Within r2SCAN, y-YDS is found to have a shear modulus of 63 GPa and a Young's modulus of 160 GPa. Experimentally, Y2Si2O7 (C2/m) has a shear modulus of 65 GPa. Experimentally, Y2Si2O7 (beta (type C), C2/m) has a Young's modulus of 188 GPa (ceramic, 300 K, nanoindentation).